Within r2SCAN+SOC, a 2D form of Zr4S5SeTe2 in Pm (2 layers) (remark: doubtful: the gap is so narrow that the bands may be crossed or inverted) is found to have a calculated E_gap of 0.1 eV. chromium(III) nitride in I4/m was studied in hybrid DFT (HSE06), where its calculated E_gap equals 0.0 eV. Within hybrid DFT (HSE06), the ZrTi4Ir (100) surface in C2/m (12.1 Å film) is found to have a calculated E_gap of 0.0 eV. potassium bismuth disulfide in P-3m1 was studied in DFT (r2SCAN), where its calculated E_gap equals 1.6 eV. In experiments on KBiS2 (R-3m), the band gap is 1.55 eV (powder, diffuse reflectance). the tin(II) oxide (010) surface in P212121 (8.2 Å film) was studied in r2SCAN+D3(BJ)-ATM, where its calculated E_gap equals 1.8 eV. In experiments on bulk SnO (P4/nmm), the band gap is 0.7 eV. Within DFT (r2SCAN), the Ca3Mg4Y2 (11-20) surface in P-3m1 (11.0 Å film) is found to have a calculated E_gap of 0.0 eV. Within DFT (r2SCAN), the (001) surface of TlPO3 in P21/c (18.1 Å film) is found to have a calculated E_gap of 4.4 eV. A sheet of ZrV2SnSe8 in C2 (2 layers) was studied in PBEsol+DMFT (remark: doubtful: the cells may differ in a second way, such as a distortion that only some of them made, so their differences needn't come from the stated change), where its calculated E_gap equals 0.0 eV. Within hybrid DFT (HSE06), AgCuAl2Te4 in I-42m is found to have a calculated E_gap of 1.5 eV. Within DFT-PBEsol, LaSc3O6 in R3 is found to have a calculated E_gap of 4.3 eV. Within hybrid DFT (HSE06), Ga2Al in P4/mmm is found to have a calculated E_gap of 0.0 eV. A (001) thin film of YPt4Ge (about 14 Å thick (on the ordered crystal's own axes)) was studied in HISS, where its calculated E_gap equals 0.0 eV. the RuCo2CuAl4 (100) surface in I4/mmm (7.9 Å film) was studied in hybrid DFT (HSE06), where its calculated E_gap equals 0.0 eV. Within DFT-PBEsol, the HgP2 (100) surface in Pna21 (19.6 Å film) is found to have a calculated E_gap of 1.2 eV. Within DFT-PBEsol, the Ta2NbWC2 (11-20) surface in P3m1 (7.7 Å film) is found to have a calculated E_gap of 0.0 eV. SrCo2Ga2 in I4/mmm was studied in HISS, where its calculated E_gap equals 0.0 eV. Within hybrid DFT (HSE06), the (001) surface of NiSeS in P213 (14.2 Å film) is found to have a calculated E_gap of 0.0 eV. Within HISS, a (110) thin film of TaRh2Al (about 10 Å thick) is found to have a calculated E_gap of 0.0 eV. SrPd2In in P63/mmc was studied in MS1, where its calculated E_gap equals 0.0 eV. The (010) surface of SrCuBiS3 in P21/m (7.9 Å film) was studied in HLE16, where its calculated E_gap equals 1.8 eV. Zr8Ni in I4/mmm was studied in DFT (r2SCAN), where its calculated E_gap equals 0.0 eV. A (111) thin film of Mg8SiSn3 (about 12 Å thick, with Hg for the outermost Mg) was studied in DFT (r2SCAN), where its calculated E_gap equals 0.0 eV. Within HSE12s, the YMoO3 (100) surface in Pnma (8.8 Å film) (remark: not the ground state) is found to have a calculated E_gap of 1.3 eV. Within hybrid DFT (HSE06), Sn2MgO3 in Pmn21 is found to have a calculated E_gap of 2.0 eV.